Calculated properties

Calculations on zincblende BSb with GGA-PBE yield a calculated band gap of 0.77 eV. Calculations on 2H-WSe$_{2}$ (P = 2 GPa) with r²SCAN+D3(BJ) (remark: without LO-TO splitting) yield a highest-frequency Γ mode without LO–TO splitting of 316 1/cm. As measured, WSe2 (P63/mmc) at ambient pressure has a highest zone-centre phonon of 310 cm⁻¹ (resonant Raman scattering). Calculations on AgCuPdSn [R3m] (at 12 GPa) with r²SCAN+SOC yield a DOS near E$_{F}$ (about ±0.2 eV) of 0.295 states/eV per atom. Calculations on Hg$_{2}$Fe$_{2}$Nb$_{2}$O$_{9}$ [P-3c1, no. 165] with r²SCAN yield a net spin moment of 0.00 Bohr magnetons per atom. Calculations on LaMn$_{2}$Si$_{2}$ [I4/mmm, no. 139] (biaxially strained by +3% in the (001) plane) with GGA-PBEsol yield a volume of 17.0 Å³ per atom. In experiments on unstrained LaMn2Si2 (I4/mmm), the volume is 17.96 Å³/atom (diffraction). Calculations on La$_{2}$PN [P4/mmm, no. 123] with PET-OMat-S (machine-learned potential) (remark: without LO-TO splitting) yield a highest-frequency Γ mode without LO–TO splitting of 262 1/cm. With EAM (force field), we obtain for Fe4Ni [Fmmm] (-2% biaxial strain in the (001) plane) a volume of 11.2 Å³ per atom. With CHGNet 0.3.0 (machine-learned potential), we obtain for GaSnC$_{2}$ [R-3m, no. 166] (P = 7.5 GPa) a volume of 11.7 Å³ per atom.